Calculated properties

A15 Nb3Pt | r²SCAN+rVV10 | longitudinal speed of sound in a polycrystal: 5.512 km/s | transverse speed of sound in a polycrystal: 2.831 km/s | elastic Debye temperature: 364.2 K
monoclinic Ge2BiSbTeSe4 (space group Cm) | AM05 (remark: doubtful: it includes the strain energy of another functional's geometry) | energy of mixing from Ge2BiSbTe5 and Ge2BiSbSe5 in the Cm structure: -1.231 meV/atom
monoclinic ScIn4AlN6 (space group Pm) | r2SCAN | energy of mixing from Sc5AlN6 and In5AlN6 in the P2/m structure: 19.61 meV/atom
rhombohedral Cd2Al3CrS8 (space group R-3m), neutral N interstitial, 28-atom cell | r2SCAN | net spin moment of the cell: 5 μB | largest spin moment on one atom: 2.711 μB
ferroelectric LiNbO3 (space group R3c), (11-20) slab, 7.7 Å film | HSE06@PBE | ionization energy: 8.3 eV
C11b MoGe2, Bi replacing Ge, 1 in 18 | MACE-MPA-0 (machine-learned potential) | substitution energy: 2.2 eV
hexagonal CrNbC2 (space group P-6m2), (11-20) slab, 8.7 Å film | r2SCAN (remark: doubtful) | density of states within about 0.2 eV of the Fermi level: 0.637 states/eV per atom
Mg2Pr (space group Fd-3m), neutral Mg-on-Pr antisite, 24-atom cell, Mg-rich | r2SCAN (remark: doubtful) | formation energy: 0.2 eV
CdI2-type VTe2, isolated sheet, 1 layer | LDA | work function: 4.8 eV; vs lab value: VTe2 (P-3m1): work function 4.7 eV (film, 1 layer, (001) face, 300 K, synchrotron photoemission)
trigonal TaW3S7Se (space group P3m1) | PBE+D3(BJ) | lattice constant a: 3.204 Å | lattice constant c: 24.32 Å
trigonal ordered Mg0.25Zn0.75O (space group P3m1) | SevenNet-l3i5 (machine-learned potential) | formation energy: -1.7 eV/atom
trigonal ZrSnSe4 (space group P-3m1), Ti replacing Sn, 1 in 4 | HSE06 | calculated widest gap near the Fermi level: 0.418 eV | calculated gap between filled and empty levels: 0.418 eV
orthorhombic MgHf2O5 (space group Cmcm), (010) slab, 10.4 Å film | HSE06@PBE | electron affinity: 3.2 eV
ScInAlGaO6 (space group R3) | rSCAN (remark: doubtful: it includes the strain energy of another functional's geometry) | energy of mixing from ScInAl2O6 and ScInGa2O6 in the R3 structure: 6.570 meV/atom
orthorhombic Ga2AlAs3 (space group Imm2), (010) slab, 6.0 Å film | r2SCAN | electron affinity: 4.9 eV
trigonal K3NaTeSeO8 (space group P3m1) | MACE-MPA-0 (machine-learned potential) | volume: 18 Å³/atom
wurtzite AlN | PBE+D2 | calculated band gap: 4.3 eV; vs lab value: band gap 6.2 eV (wurtzite, 300 K, direct)
Ta2NbGe6 (space group C222), Ti substituting for Ta, 1 in 8 | PBEsol | density of states within about 0.4 eV of the Fermi level: 0.343 states/eV per atom
trigonal Cs3As5O9 (space group P31m), neutral vacancy on the O sublattice (2-fold site), 34-atom cell | PBE | mean outward shift of the defect site's first shell of neighbours: 0.258 Å | largest shift of a host atom: 0.292 Å
orthorhombic ordered GeS0.5Se0.5 (space group Pmn21) | rev-vdW-DF2 | calculated band gap: 0.8 eV; vs lab value: GeS0.5Se0.5 (alloy, Pnma): band gap 1.28 eV (optical absorption)
rock-salt BaTe (space group Fm-3m), neutral H interstitial, 32-atom cell | LDA (remark: doubtful) | largest spin moment on one atom: 0.313 μB
trigonal Ge2SbBiS5 (space group P3m1), isolated sheet, 1 layer | HSE06@PBE | calculated band gap: 1.1 eV
orthorhombic Pb3S2Se (space group Immm) | PET-OMAD-S (machine-learned potential) | lowest optical phonon at the zone centre (negative if imaginary): 32.18 cm⁻¹
AuCuFe2Bi2, (001) film, about 8 Å thick, with P for the outermost Bi | PBE | work function: 4.3 eV
rhombohedral ZrC (space group R3m), (11-20) slab, 9.9 Å film | PBE | surface energy: 2.1 J/m2; vs lab value: ZrC (Fm-3m): mean surface energy 0.9 J/m²
trigonal Ga3P2As (space group P3m1), S replacing P (site 2 of 2), 1 in 8 | PBEsol | calculated gap between filled and empty levels: 0.000 eV
tetragonal Ba2SrPbSn4O12 (space group I4/mmm) | PBEsol (remark: doubtful) | hole mass (harmonic mean over directions): 1.080 m_e
monoclinic Nb2W2CN3 (space group Pm), Mo replacing W (next to 2 C and 4 N), 1 in 6 | PBEsol | lattice constant a: 5.670 Å | lattice constant b: 2.908 Å | lattice constant c: 5.784 Å | mean distance from the doped site to its 6 nearest neighbours: 2.203 Å | change in volume per atom: -0.083 %
ordered TiSTe0.25Se0.75, Cl replacing Se in a sheet, 1 in 9 | PBEsol | substitution energy: -0.9 eV
orthorhombic ordered Nb2Si0.5GeSn1.5 (space group Imm2) | RPBE | formation energy: 0.1 eV/atom
fcc Zr, (001) slab, 4.5 Å film | PBEsol | work function: 4.1 eV; vs lab value: Zr (phase not stated): work function 4.1 eV (polycrystal, Richardson value with fitted prefactor, thermionic emission)
YScInN3, (010)-cut slab, about 7 Å thick (on the ordered crystal's own axes), with Bi for the outermost Y | r2SCAN | electron affinity: 2.9 eV